Pd2Si (space group P63/mmc), at 6 GPa by DFT (PBEsol) → volume 13.5 Å³/atom; vs experiment: Pd2Si (P-62m) at ambient pressure: volume = 13.94 Å³/atom (diffraction)
A15 Ta3Si (space group No. 223) by DFT (PBE) → D(E) averaged from about 0.2 eV below to about 0.2 eV above EF 1.104 states/eV per atom
BaHCl (space group P63/mmc), on the lattice of SrHCl by DFT (PBEsol) → calculated Eg 2.74 eV
ScGeBiTe4, atomically thin sheet by GLLB-SC → directional harmonic mean hole mass ⟨1/mh*⟩⁻¹ 0.476 m₀
Ga2SeS, sheet by HSEsol (remark: doubtful) → EA 3.64 eV
Al3AsSb2 (space group No. 156), -3% (10-10) biaxial strain by GW (G0W0 from PBE) → calculated smallest direct gap 0.939 eV
ordered Sn0.25Si0.75C (space group No. 156) by GLLB-SC → calculated Eg 2.09 eV
ordered Sn0.625Ge0.375 (space group No. 215), -1.2% (001) biaxial strain by DFT (PBE) → volume 31.5 Å³/atom
WMo2 intermetallic (space group No. 164) by optB88-vdW → volume 16.0 Å³/atom
Mn4CoP (space group P4/mcc) by MACE-MPA-0 (machine-learned potential) (remark: without LO-TO splitting) → highest optical phonon frequency at Γ 381 cm⁻¹
ordered AlP0.25As0.75 (space group No. 25), +2.25% (001) biaxial strain by GW (G0W0 from PBE) → calculated Eg 1.81 eV
GaAlBAs3 (space group No. 156) by DFT (PBE) → Debye temperature from elastic constants 396.0 K
ordered Ga0.75Al0.25N (space group No. 215) by DFT (PBEsol) → εs 9.9
Bi2SbTe3 (space group No. 164) by r2SCAN meta-GGA → ΔEf -0.02 eV atom⁻¹
Sc2Al3B3N8 (space group No. 6), at 4 GPa by MACE-MPA-0 (machine-learned potential) → volume 9.3 Å³/atom
magnesium manganese oxide (MgMnO2) (space group No. 8), constrained to the MgCoO2 lattice by DFT (PBE) → net magnetization 0.00 μB per atom
TiSiC2 (space group No. 156) by r2SCAN meta-GGA → volume 11.7 Å³/atom
TiNaTeSe (space group No. 160), at 8 GPa by DFT (PBE) → D(E) averaged from about 0.2 eV below to about 0.2 eV above EF 0.621 states/eV per atom, Fermi velocity averaged over the Fermi surface 3.224 10⁵ m/s
Ni6SbSe2 (space group No. 107) by DFT (PBEsol) → D(E) averaged from about 0.2 eV below to about 0.2 eV above EF 0.814 states/eV per atom
potassium lithium manganese oxide (KLiMn3O6) (space group No. 5) by PBE+U → net magnetization 0.45 μB per atom
L12 HfRh3 by DFT-LDA → D(E) averaged from about 0.2 eV below to about 0.2 eV above EF 0.889 states/eV per atom, Fermi velocity averaged over the Fermi surface 4.285 10⁵ m/s
Pb2ZrTiO6 (space group P4mm) by B3LYP → calculated Eg 4.01 eV
La2NCl3 (space group Ibam), -0.5% biaxial strain in the (001) plane by DFT (PBEsol) → strain energy per atom 0.414 meV atom⁻¹, average in-plane stress (tensile positive) -0.476 GPa
Cd3MgZn2O6 (space group P31m), +1% uniaxial strain along [11-20] by DFT (PBEsol) → lowest zone-center optical phonon frequency (negative if imaginary) 68.96 cm⁻¹